Benchmark for Dy2Mo3O10(SeO3)2·H2O (P21/m)

### Volume
| source | value | notes |
|---|---|---|
| r2SCAN meta-GGA | 13.06 Å³/atom | calculated |
| lab | 13.03 Å³/atom | 293 K, diffraction |